Simulation summary

PET-OMAD-S (machine-learned potential) run on Sr4In2Au6Sn3Ge5 (space group Fmm2, No. 42) finished: shear modulus (VRH average) = 19.68 GPa, VRH-averaged elastic modulus E = 53.88 GPa, max. Γ phonon freq. (computed cell) = 221.8 1/cm, E_mix (ref. Sr2InAu3Sn4 and Sr2InAu3Ge4, both P-4m2) = 4.065 meV/atom, Poisson's ratio (Voigt–Reuss–Hill average) = 0.369, longitudinal wave velocity of the polycrystalline aggregate = 3.246 km s⁻¹
DFT (r2SCAN) run on TiMo3C2N2 (space group P3m1, No. 156), Si incorporated on the C sublattice (next to 3 Mo and 3 Ti), substitution level 1/8 finished: substitution energy E_sub = 2.64 eV
DFT (r2SCAN) run on Cd5ZnS2Te4 (space group Pm, No. 6), neutral Zn self-interstitial, relative to the pure elements, supercell of 24 atoms finished: formation energy E_f = 2.22 eV
DFT (r2SCAN) run on Ru-Pt compound RuPt (space group R-3m, No. 166), neutral Ru vacancy, supercell size: 32 atoms finished: D(E) averaged from about 0.4 eV below to about 0.4 eV above EF = 1.251 states/eV per atom
N12 run on WMoGe2Si2 (space group Amm2, No. 38) finished: D(E) averaged from about 0.2 eV below to about 0.2 eV above EF = 0.139 states/eV per atom
DFT (r2SCAN) run on Ca-Au-Cd compound CaAu4Cd2 (space group I4/mmm, No. 139) finished: lattice parameter a = 7.152 Å, cell parameter along the c axis = 5.557 Å, ρ_calc = 12.30 g/cm3, average nearest-neighbor distance = 2.841 Å, shortest interatomic distance d_min = 2.779 Å; vs experimental value: a = 7.107, c = 5.502 Å (single crystal, single-crystal X-ray diffraction)
PET-OMat-S (machine-learned potential) run on beta′-Mg9Si5, Au incorporated on the Mg sublattice (4-fold site), substitution level 1/18 finished: substitution energy E_sub = -0.31 eV
MACE-MPA-0 (machine-learned potential) run on Mg2GeO4 (space group Cmc21) finished: formation energy from the elements = -2.37 eV/atom
DFT (r2SCAN) run on radium palladium oxide Ra2PdO3 (space group Immm, No. 71), (001) surface, 6.7 Å thick film finished: E_vac − E_CBM = 1.83 eV
DFT (LDA) run on Sc-Cu-Sn compound Sc2Cu2Sn (space group P4/mbm, No. 127) (remark: doubtful: it includes the strain energy of another functional's geometry) finished: formation energy from the elements = -0.48 eV/atom
hybrid DFT (HSE06) run on Sc-Co-Ga compound Sc2Co3Ga (space group P6_3/mmc, No. 194), (10-10) surface, 4.3 Å thick film (remark: doubtful: it includes the strain energy of another functional's geometry) finished: γ_surf = 1.57 J m-2
mBEEF run on calcium platinum silicide CaPtSi (space group P2_13, No. 198), Sn incorporated on the Si sublattice, substitution level 1/16 (remark: doubtful: it includes the strain energy of another functional's geometry) finished: substitution energy E_sub = 0.60 eV
r2SCAN+D3(BJ)-ATM run on potassium titanium chloride K3TiCl6 (space group R-3, No. 148) (remark: doubtful: it includes the strain energy of another functional's geometry) finished: formation energy from the elements = -2.18 eV/atom
hybrid DFT (HSE06) run on Mg2TiSiN4 (space group Pmn2_1, No. 31) finished: calculated widest DOS gap near the Fermi level EF = 4.060 eV, calculated HOMO-LUMO energy gap ΔEHL = 4.060 eV
vdW-DF3-opt1 run on LiO2 (space group Pbca), (001) surface, 7.4 Å film (remark: doubtful: it includes the strain energy of another functional's geometry) finished: γ_surf = 0.48 J m-2
DFT (PBEsol) run on In-Sn-Bi compound In3SnBi (space group C2/m, No. 12), (001) surface, 10.6 Å thick film finished: D(E) averaged from about 0.2 eV below to about 0.2 eV above EF = 0.430 states/eV per atom
DFT (PBEsol) run on Yb2NbAsO8 (space group I-4m2) finished: ε(0) = 11.7
r2SCAN+SOC run on Ir-Rh-Al compound Ir2RhAl8 (space group Immm, No. 71), (001) surface, 5.7 Å thick film finished: D(E) averaged from about 0.2 eV below to about 0.2 eV above EF = 0.332 states/eV per atom
DFT (r2SCAN) run on Au-Ag compound Au3Ag (space group P6_3/mmc, No. 194) finished: lattice parameter a = 5.772 Å, cell parameter along the c axis = 4.862 Å, ρ_calc = 16.54 g/cm3, average nearest-neighbor distance = 2.881 Å, shortest interatomic distance d_min = 2.880 Å
hybrid DFT (HSE06) run on MgMoPt6 (space group P4/mmm), neutral Mg-on-Pt antisite (next to 4 Mo and 8 Pt), 32-atom cell finished: D(E) averaged from about 0.4 eV below to about 0.4 eV above EF = 0.407 states/eV per atom
DFT (r2SCAN) run on MgCd4S3Se2 (space group Cm, No. 8) finished: lattice parameter a = 7.268 Å, lattice parameter b = 4.196 Å, cell parameter along the c axis = 17.34 Å
DFT (PBEsol) run on Ca2GaGeAs (space group P2_1/m, No. 11), (010) surface, 8.3 Å thick film finished: E_vac − E_CBM = 3.70 eV
BEEF-vdW run on lanthanum gold silicide La3Au2Si4 (space group C2/m, No. 12), (010) surface, 6.4 Å thick film finished: calculated bandgap energy = 0.00 eV
r2SCAN+rVV10 run on Ge2As2Te5 (space group P-3m1, No. 164) finished: lattice parameter a = 4.115 Å, cell parameter along the c axis = 16.88 Å; vs experimental value: a = 4.084, c = 17.01 Å (trigonal)